DFT results

a photodiode's simulation (drift-diffusion from r2SCAN and HSE06, with an input set by hand) gives orthorhombic BiSbTe$_3$ [Pnma] (wavelength: 980, thickness: 1500, diameter: 30, bias: 3, gap: HSE06, bands: hse06, shift: 0.25) (remark: with an input set by hand) a photodiode bandwidth of 7.20 GHz, a quantum efficiency at 980 nm of 100 %, a bandwidth-efficiency product of 7.20 GHz and a saturation current density of 2749.4 A/cm².
DFT-PBEsol predicts that cubic Ho$_3$SnN [Pm$\bar{3}$m] (wavelength: 633, thickness: 10) has a least plasma energy over polarisations of 4.27 eV, a ratio of the second-greatest to the greatest of the three principal plasma energies of 1, a width of the clear window above the lowest plasmon of 0.00 eV, a reflectance at 633 nm of 45 %, a plasmonic quality −ε1/ε2 at 633 nm of 0.00 and a lightness L* of 72.
r2SCAN+rVV10 predicts that tetragonal AgCuAl$_2$S$_4$ [I$\bar{4}$] (temperature: 300) has a lattice thermal conductivity in its best direction at 300 K by the Boltzmann equation in r2SCAN of 2.17 W/(m K), a mean lattice thermal conductivity with one isotope of each element at 300 K by the Boltzmann equation in r2SCAN of 2.09 W/(m K), a share of the heat-carrying phonons' scattering that is by four-phonon collisions at 300 K by the Boltzmann equation in r2SCAN of 21.3 %, a free path beyond which half of the heat is carried at 300 K by the Boltzmann equation in r2SCAN of 51.5 nm, a lattice thermal conductivity along a at 300 K by the Boltzmann equation in r2SCAN of 2.17 W/(m K) and a lattice thermal conductivity along b at 300 K by the Boltzmann equation in r2SCAN of 2.17 W/(m K).
r2SCAN+rVV10 gives the (101) face of orthorhombic antimony selenide iodide [Pnma] an ionization potential of 6.0 eV.
vdW-DF-cx gives orthorhombic LaSnBi [Cmcm] an energy of formation of -0.8 eV per atom.
DFT-PBEsol gives monoclinic Zr$_5$N$_6$ [C2/m] a resistivity at 300 K of 33 μΩ cm.
Boltzmann equation in r2SCAN+rVV10 predicts that monoclinic GaAlSnTe [Cc] has a share of the lattice thermal conductivity that is tunnelling between modes at 300 K by the Boltzmann equation in r2SCAN of 0.71 %, a ratio of the best direction's lattice thermal conductivity to the worst's at 300 K by the Boltzmann equation in r2SCAN of 1.19, a lattice thermal conductivity in its worst direction at 300 K by the Boltzmann equation in r2SCAN of 7.98 W/(m K), a mean width of the phonons, as a share of their frequency, at 300 K by the Boltzmann equation in r2SCAN of 1.02 % and a mean lattice thermal conductivity at 300 K by the Boltzmann equation in r2SCAN of 8.58 W/(m K).
HSE06 with spin-orbit coupling gives orthorhombic Mg$_2$SnSiN$_4$ [Pmn2$_1$] (plane: (1 0 0), donors: 10, acceptors: 10, bias: 0.6, permittivity: 11.3) a calculated excess of its least direct gap over that gap of 0.00 eV and a density-of-states mass of the n side's electrons of 0.30 mₑ.
r2SCAN's bands fitted to HSE06's (without spin-orbit coupling) predicts that trigonal Mg$_2$Ga$_2$Te$_2$S$_3$ [P$\bar{3}$m1] (temperature: 600, bands: hse06, carriers: holes, doping: 19) has a band gap of the bands used, in HSE06 of 2.27 eV.
r2SCAN+U+rVV10 gives triclinic Mg$_2$VWO$_6$ [P1] a bulk modulus of 193 GPa.
DFT (r2SCAN) predicts that monoclinic SrCaYRuO$_6$ [P2$_1$] (temperature: 300) (remark: without scattering by spins) has a lattice thermal conductivity in its best direction at 300 K by the Boltzmann equation in r2SCAN of 2.98 W/(m K), a mean lattice thermal conductivity with one isotope of each element at 300 K by the Boltzmann equation in r2SCAN of 2.92 W/(m K), a lattice thermal conductivity along a at 300 K by the Boltzmann equation in r2SCAN of 2.88 W/(m K), a lattice thermal conductivity along b at 300 K by the Boltzmann equation in r2SCAN of 2.94 W/(m K) and a lattice thermal conductivity along c at 300 K by the Boltzmann equation in r2SCAN of 2.82 W/(m K).
DFT (r2SCAN) predicts that tetragonal Hf$_2$IrN$_2$ [I4/mmm] has a density of 15.62 g/cm³, an energy above competing phases of 44 meV/atom and a states at Fermi level of 0.28 per eV per atom.
r2SCAN, with independent particles gives tetragonal MnPt$_5$ [P4/mmm] (gap: HSE06, wavelength: 248, period: 100, width: 30, height: 150) a film's refractive index n at 248 nm of 1.16 and a film's extinction coefficient k at 248 nm of 2.29.
DFT (r2SCAN) predicts that tetragonal Al1 Cu2 Mn1 Se4 [#82] has a least plasma energy over polarisations of 2.10 eV, a ratio of the second-greatest to the greatest of the three principal plasma energies of 1, a share of sunlight that a flat surface absorbs of 73 %, a transmittance of daylight through a film 10 nm thick of 85 %, a plasmonic quality −ε1/ε2 at 633 nm of 0.00 and a reflectance at 633 nm of 15 %.
G0W0 from r2SCAN (with r2SCAN's spin-orbit coupling added) predicts that orthorhombic HfSnO$_4$ [Cmmm] has a calculated least direct gap by G0W0 with spin-orbit coupling of 4.69 eV and a calculated excess of the least direct gap over the band gap by G0W0 with spin-orbit coupling of 0.00 eV.
DFT (r2SCAN) gives the (11$\bar{1}$) face of monoclinic Ti$_5$VC$_3$ [C2/m] a surface energy of 2.9 J/m².
derived from AMSET without the carriers' screening of phonons (r2SCAN's bands fitted to HSE06's, with spin-orbit coupling), and from the phonons' Boltzmann equation (r2SCAN+rVV10) gives trigonal BiSiTe$_3$ [P$\bar{3}$1m] a peak figure of merit with electrons at 600 K for the lattice scaled from 300 K of 0.226.
r2SCAN+rVV10 gives orthorhombic Ba$_2$InSbTe$_5$ [Pnma] a density of 5.86 g/cm³, an energy above competing phases of -13 meV/atom and a cohesive energy of 3.62 eV/atom. Experimentally, Ba2InSbTe5 (orthorhombic) has a density of 6 g/cm³ (153 K, calculated from X-ray cell).
DFT (r2SCAN) predicts that hexagonal Mn$_2$ZnC [P6$_3$/mmc] (remark: the magnetic order is undecided) has a net moment of 0.0 μB per atom.
DFT (r2SCAN) gives the (103) face of orthorhombic V$_5$GaC$_2$ [Immm] a surface energy of 2.6 J/m².
DFT (r2SCAN) gives tetragonal Sc$_4$AsS$_3$ [I4/mmm] a spread of the superconducting gap over the Fermi surface in r2SCAN, with any correction for spin-orbit coupling of 77 %, a London penetration depth without defects in r2SCAN, with any correction for spin-orbit coupling of 45 nm, a coherence length without defects of 373 nm, a product of λ and the phonons' mean square energy in r2SCAN, with any correction for spin-orbit coupling of 256 meV² and a logarithmic mean energy of the phonons that couple in r2SCAN, with any correction for spin-orbit coupling of 19.9 meV.
hybrid DFT (HSE06) predicts that B1 magnesia has a lattice thermal conductivity along a at 300 K by the Boltzmann equation in HSE06 of 54.27 W/(m K), a lattice thermal conductivity along b at 300 K by the Boltzmann equation in HSE06 of 54.27 W/(m K), a lattice thermal conductivity along c at 300 K by the Boltzmann equation in HSE06 of 54.27 W/(m K), a free path beyond which half of the heat is carried at 300 K by the Boltzmann equation in HSE06 of 40.9 nm, a mean lattice thermal conductivity with one isotope of each element at 300 K by the Boltzmann equation in HSE06 of 61.03 W/(m K) and a share of the heat-carrying phonons' scattering that is by four-phonon collisions at 300 K by the Boltzmann equation in HSE06 of 11.0 %. In the lab, MgO (Fm-3m) shows a thermal conductivity of 52 W/(m K) (300 K, handbook value) and a thermal conductivity of 37.7 W/(m K) (cubic, 311 K).
r2SCAN+U+rVV10 predicts that rhombohedral MgNiF$_6$ [R$\bar{3}$] has a net moment of 0.0 μB per atom.
DFT (r2SCAN) gives clathrate-I Ba$_4$Au$_3$Si$_{20}$ a net moment of 0.0 μB per atom.